Q: What does LDA give for ScI3O9 [P63]?
A: The calculated smallest direct gap is 2.350 eV.
In experiments on ScI3O9 (P63), the band gap is 4.52 eV (UV-vis-NIR optical absorption edge).

Q: What does GFN1-xTB (tight binding) give for 21R-SiC [R3m]?
A: The calculated smallest direct gap is 2.939 eV.
Measurements on SiC (3C, F-43m) find a smallest direct gap of 6.0 eV (298 K).

Task: estimate the HSEsol result for cubic TiHfBiLiO₆ [F-43m] (at 9 gigapascals).
Answer: calculated smallest direct gap 2.576 eV

Q: What does HSE06@PBE give for monoclinic KSbSe₂ [P2/c]?
A: The calculated smallest direct gap is 1.888 eV.

Task: estimate the HSE06@PBE result for trigonal Ga₂AlP₃ [P3m1].
Answer: calculated smallest direct gap 2.808 eV

Q: What does HSE06@PBE give for BeBrCl [Ima2] (+1% uniaxial strain along [001])?
A: The calculated smallest direct gap is 7.039 eV.

Task: estimate the HSEsol result for beta-zinc metaphosphate.
Answer: calculated smallest direct gap 6.792 eV

Q: What does HSE06@PBE give for hexagonal InB₅N₆ [P-62m] (at 4 gigapascals)?
A: The calculated smallest direct gap is 3.184 eV.